First-principles data

crystal	space group	system	method	remark	average volume per atom [Å^3/atom]	expt.
Pt	R3̄m	+2% biaxial strain parallel to (0001)	PET-MAD-S 1.6 (machine-learned potential)	-	15.7	unstrained Pt (Fm-3m): volume = 15.09 Å³/atom (diffraction)
MgTaRu₂	Fm3̄m	-	r²SCAN	-	15.1	-
PtAg₂CuIn₂	P3m1	-	r²SCAN	-	17.4	-
V₅Ru₂Fe	I4/mmm	under uniaxial strain of -1% in the [001] direction	PBEsol	-	12.5	-
CuAgIrBr₆	R3	-1.2% biaxial strain parallel to (0001)	r²SCAN+D3(BJ)	-	24.8	-
Sn6NO	R-3	-	r²SCAN	-	21.6	-
WMo3	P2/m	-0.75% uniaxial strain along [001]	r²SCAN	-	15.7	-
YFeO3	P4mm	-	MACE-MPA-0 (machine-learned potential)	not the ground state	13.5	YFeO3 (Pnma): volume = 11.19 Å³/atom (diffraction)